PBE0-1/3+SOC predicts that Li3H2F in Immm, #71 has a theoretical smallest direct gap of 7.597 eV, a shear modulus (Hill average) of 46.28 GPa, a Young's modulus (Hill average) of 104.9 GPa, a Poisson's ratio (Hill average) of 0.133, a longitudinal speed of sound in a polycrystal of 8.692 km/s and a transverse speed of sound in a polycrystal of 5.654 km/s.
HSE06+D3(BJ) predicts that GaTlSSe in P63mc, #186 has a theoretical smallest direct gap of 0.966 eV.
HSE06+D3(BJ) predicts that cinnabar (HgS) in P3221 (+1.6% biaxial strain in the (11-20) plane, other dimensions held) has a theoretical smallest direct gap of 2.313 eV, an energy relative to the unstrained cell of 2.245 meV/atom and a mean in-plane stress, positive in tension of 0.935 GPa. In the lab, unstrained HgS (α (cinnabar, hexagonal), P3121) shows a band gap of 2.0 eV.
DFT-r2SCAN predicts that WZ AlAs (+1.2% uniaxial strain along [0001]) has a theoretical smallest direct gap of 2.374 eV. Measurements on unstrained AlAs (F-43m) find a smallest direct gap of 3.02 eV (at room temperature).
DFT-r2SCAN predicts that HgCd6Se3Te4 in R3m, #160 has a theoretical smallest direct gap of 0.365 eV.
r²SCAN0 gives ordered Ga0.125Al0.875P in P3m1, #156 a theoretical smallest direct gap of 3.789 eV.
revM11 predicts that ZrS3 in P21/m, #11 (-1% uniaxial strain along [100]) has a theoretical smallest direct gap of 7.098 eV. Experimentally, unstrained ZrS3 (ZrSe3 type, P21/m) has a smallest direct gap of 2.57 eV (single crystal, E perpendicular to b, optical absorption).
r²SCAN+rVV10 gives GeSb4STe6 in P-3m1, #164 a theoretical smallest direct gap of 0.352 eV.
PBEsol0 predicts that 3R β-CuCNS in R3m has a theoretical smallest direct gap of 4.372 eV. As measured, CuCNS (rhombohedral beta-CuCNS, R3m) has a smallest direct gap of 3.84 eV (film, UV-vis absorption).
WC gives AlGaCu2Se4 in I-4, #82 (+1.8% shear strain between [110] and [001]) a theoretical smallest direct gap of 0.399 eV.
DFT-HSE06 gives Ca4SSe3 in Cmmm (-3.6% biaxial strain in the (001) plane, other dimensions held) a theoretical smallest direct gap of 2.777 eV.
DFT-HSE06 gives ordered Sn0.2Ge0.4Si0.4 in R3m, #160 a theoretical smallest direct gap of 0.508 eV.
PBE0 predicts that cubic GaSb (+1.5% shear strain between [110] and [001]) has a theoretical smallest direct gap of 1.304 eV. Measurements on unstrained GaSb (zincblende, F-43m) find a band gap of 0.75 eV (300 K).
rev-vdW-DF2 predicts that ordered Ge0.5Si0.5C in P-6m2, #187 (+0.5% uniaxial strain along [11-20]) has a theoretical smallest direct gap of 1.594 eV.
DD-r²SCANH gives CsKNaSb in P-3m1 (-1.5% uniaxial strain along [11-20]) a theoretical smallest direct gap of 1.405 eV.
GW (G₀W₀@r²SCAN) gives Ag2BaGeSSe3 in P1, #1 (+1% uniaxial strain along [100]) a theoretical smallest direct gap of 1.588 eV.
DFT-HSE06 gives MgAgAs-type SnAuSc (at 8 GPa) a theoretical smallest direct gap of 1.931 eV.
PBE0 predicts that RbCsP2F8 in C2, #5 (on the lattice of CsRbAs2F8) has a theoretical smallest direct gap of 7.048 eV.
HSEsol+SOC gives KTiO3 in C2/m a theoretical smallest direct gap of 3.610 eV.
TPSSh gives CdKAs in P4/nmm, #129 a theoretical smallest direct gap of 0.910 eV.
r²SCAN+D4 gives rhombohedral AlLaO3 (+2.4% biaxial strain in the (10-10) plane) a theoretical smallest direct gap of 4.223 eV. In experiments on unstrained AlLaO3 (R-3c), the band gap is 5.6 eV (single crystal, optical measurement).
DFT-HSE06 predicts that GaInBSb3 in Cc, #9 has a theoretical smallest direct gap of 1.011 eV and a hole mass (harmonic mean over directions) of 0.156 m_e.
DFT-PBEsol predicts that 3R-AlCuO2 (+2% biaxial strain in the (10-10) plane) has a theoretical smallest direct gap of 2.527 eV.
TASK predicts that Ga2CuLiSe2S2 in C2, #5 (+2.4% biaxial strain in the (010) plane) has a theoretical smallest direct gap of 2.175 eV.
DFT-HSE06 gives Sn2Si3Ge3 in Pm a theoretical smallest direct gap of 0.620 eV.
DFT-HSE06 gives GaCd2LiTe4 in I-42m, #121 (at 1.5 GPa) a theoretical smallest direct gap of 2.217 eV.
WC predicts that rhombohedral GeTe (-0.5% uniaxial strain along [1-100]) has a theoretical smallest direct gap of 0.526 eV.
GW (G₀W₀@PBE) predicts that Rb2SeBr4 in I4/mmm, #139 (-1% biaxial strain in the (110) plane) has a theoretical smallest direct gap of 3.874 eV.
DSH predicts that TiZrHf2O8 in Cmm2, #35 has a theoretical smallest direct gap of 5.340 eV.
DFT-HSE06 gives tetragonal LaVO4 in I41/amd a theoretical smallest direct gap of 4.534 eV.
DFT-HSE06 gives PbSrTe2 in R-3m, #166 a theoretical smallest direct gap of 2.140 eV.
B1WC predicts that Mg3BiClI2 in Pm has a theoretical smallest direct gap of 1.445 eV.